According to r2SCAN+rVV10, PtSnO3 (space group R-3) has a density of 7.74 g/cc, an energy above the convex hull of competing phases of 447 meV per atom and an E_coh of 4.56 eV/atom. According to DFT (r2SCAN), monoclinic KTl2Pt2Ir3Te10 (space group C2/m) has a V/N of 31 Å³/atom. At the hybrid DFT (HSE06) level, tetragonal Al2CTe (space group I-42d) shows a computed bandgap energy of 1.4 eV. According to r2SCAN+rVV10, rhombohedral LiGeTe2 (space group R-3m) has a computed bandgap energy of 0.0 eV. According to r2SCAN+rVV10, monoclinic Ba2Nd7P6 (space group C2/m) has an ω_max(Γ) without LO-TO splitting of 298 1/cm, a minimum optical vibrational frequency of 10 1/cm and a Ba vibrational wavenumber (in phase with its own images) of 35 1/cm. According to r2SCAN+rVV10, Tl5VO5 (space group P1) (no spin) has a V/N of 20 Å³/atom. At the DFT (r2SCAN) level, the trigonal Th4OsCSb2(10-11) surface (space group P-3m1) shows a surface energy γ of 0.9 J m-2. According to DFT (r2SCAN), triclinic Ni4Ge5Te3 (space group P-1) has a V/N of 18 Å³/atom. At the DFT (r2SCAN) level, the orthorhombic Zn3CrN4(110) surface (space group Pmn21) (no spin) shows a surface energy γ of 1.1 J m-2. Experiment gives TlSbSe2 (Cmmm) a volume of 28.21 Å³/atom (diffraction). According to r2SCAN+rVV10, TlSbSe2 (space group P21/m) has a V/N of 28 Å³/atom. At the phonons alone in r2SCAN, at 300 K level, Hf3RuOs2 (space group P4/mmm) shows an electron MFP at 300 K from r²SCAN of 63.6 nm. At the r2SCAN+rVV10 level, monoclinic W3TeSe4S (space group Cm) shows a V/N of 21 Å³/atom.